compound, symmetry, system, functional, remark, result, lab value
Li2MgCrRe2B6P12, Cmc21, "(100) surface, no spin", r²SCAN, may be polar, surface energy 1.9 J m-2, -
V2W3O14, P2_1/c, temperature: 300, Boltzmann equation in r2SCAN+U, -, "orientation-averaged phonon thermal conductivity at T = 300 K from r²SCAN+U Boltzmann transport calculations 1.80 W/m·K; mean phonon Γ/ω (r2SCAN+U, 300 K) 5.4 %; r2SCAN+U coherence fraction κ_C/(κ_P + κ_C) at 300 K 62 %", -
Mg2GeO4, I-42d, -, r²SCAN, -, theoretical E_gap 4.0 eV, "Mg2GeO4 (spinel, Fd-3m): optical gap = 5.1 eV (film, spectroscopic ellipsometry)"
MoS2, P6_3/mmc, temperature: 300, r2SCAN+rVV10, -, c-axis lattice thermal conductivity at 300 K from the Boltzmann transport equation with r2SCAN 4.29 W/m·K, "thermal conductivity = 4.75 W/(m K) (along c, 295 K, time-domain thermoreflectance)"
Ag2Zn3ThTe2O12, I4_1/acd, -, r²SCAN, -, density 7.02 g/cm^3; energy above the convex hull of competing phases 37 meV/atom; atomisation energy per atom 4.31 eV per atom, -
CaMg18BeSe19S, P3m1, -, HSE, -, theoretical E_gap 1.1 eV, -
chalcopyrite CuInTe2, -, -, HSE, -, theoretical E_gap 1.0 eV, "band gap = 0.95 eV (chalcopyrite, 298 K)"
beta-MgMoO4, C2/m, -, "r2SCAN with independent particles and HSE06's gap, at 589 nm", -, Δn at 589 nm (for hν < direct E_g) 0.037; sub-direct-gap refractive index n(589 nm) 1.98, -
Ag2CdSnSe4, Pc, -, r²SCAN, -, magnetic moment per atom 0.0 μ_B/atom, -
BaCuScS3, Cmcm, -, r2SCAN's bands fitted to HSE06's (with spin-orbit coupling), -, "band-gap energy of the bands employed, from HSE06 with spin-orbit coupling (SOC) 1.76 eV", -
AgGa2Si2As5, Cc, -, r²SCAN, -, modulus of rigidity 41 GPa; Young modulus 104 GPa, -
LiIn3AlGeSb3, Cm, -, r²SCAN, -, ω_max(Γ) without LO-TO splitting 327 1/cm, -
CaLaAgSeS2, Pnma, -, r2SCAN with spin-orbit coupling, -, "electronic band gap (r2SCAN meta-GGA, SOC included) 1.66 eV", -
Th3SnO8, Pca21, (140) surface, r²SCAN, -, surface energy 1.4 J m-2, -
Cd2SbAs, Pca21, "temperature: 600, bands: hse06, carriers: holes, doping: 19", perturbation theory (r2SCAN), -, AMSET input high-frequency relative permittivity 19.4, -
Zn2Ti3O8, R32, -, r2SCANh, -, theoretical E_gap 3.4 eV, -
Rb2PbO3, Cmc2_1, -, r²SCAN, -, density 5.76 g/cm^3; energy above the convex hull of competing phases -43 meV/atom; atomisation energy per atom 3.47 eV per atom, "Rb2PbO3 (Pnma): density = 5.84 g/cm³ (single crystal, X-ray density, X-ray diffraction)"
Zn3As2S6, I-43m, -, r²SCAN, -, incompressibility 35 GPa, -
PbS, P4/ncc, -, HSE, -, theoretical minimum direct band gap 1.82 eV, "PbS (rocksalt, Fm-3m): smallest direct gap = 0.41 eV (300 K, direct)"
CdZnInSbTe2, Cm, -, r2SCAN+rVV10, -, magnetic moment per atom 0.0 μ_B/atom, -
zinc-blende CdSe, F-43m, -, r²SCAN, -, cell volume per atom 29 A^3/atom, CdSe (P63mc): volume = 28.05 Å³/atom (diffraction)
Cu2TiTe3, Pmmn, -, r2SCAN+rVV10, -, formation energy -0.4 eV per atom, -
NbS2, P6_3mc, -, r²SCAN, -, "rms electron velocity at the Fermi level 4.79 10⁵ m/s; ω_p (E ∥ a) 5.19 eV; plasma frequency for light polarized along b 5.19 eV; Drude plasma frequency for E ∥ c 1.29 eV; r2SCAN mean in-plane plasma frequency ω_p,∥ 5.19 eV", -
Li2Ba4SrGa2P4H2S2, Pc, -, r²SCAN, -, formation energy -1.2 eV per atom, -
MgPtO3, R3c, (0001) surface, r²SCAN, may be polar, surface energy 2.1 J m-2, -
TiSiC2, P3m1, (10-12) surface, r²SCAN, may be polar, surface energy 2.3 J m-2, -
IrSn2, Fm-3m, -, "r2SCAN, from the optical spectrum", -, "ω_p,intra 6.00 eV", -
NbMo3N, P4/nmm, -, r2SCAN with the coupling to phonons, -, linear specific heat coefficient at the r2SCAN level 3.99 mJ/(mol K²), -
LiGa6Si, Imma, -, "AMSET without the carriers' screening of phonons (r2SCAN's bands fitted to HSE06's, with spin-orbit coupling)", -, "AMSET-calculated hole mobility μ_h at 900 K 64 cm2/V·s; AMSET power factor S²σ at optimal hole doping at 900 K 48.5 μW/(cm K²); thermoelectric power from AMSET for 10¹⁹ holes/cm³ at 900 K 436 μV K⁻¹; peak p-type ZT at 900 K with an assumed lattice thermal conductivity 2.03; AMSET-calculated p-type mobility at 900 K along the axis with the second-highest mobility 57 cm2/V·s; 1/τ_POP (holes, pure crystal, 900 K) 52.8 per ps", -
ScGa3S6, P3_1, -, r²SCAN, -, magnetic moment per atom 0.0 μ_B/atom, -
zircon-type YPO4, -, -, r²SCAN, -, magnetic moment per atom 0.0 μ_B/atom, -
HgGa2, P-3m1, (01-11) surface, r2SCAN+rVV10, -, surface energy 0.5 J m-2, -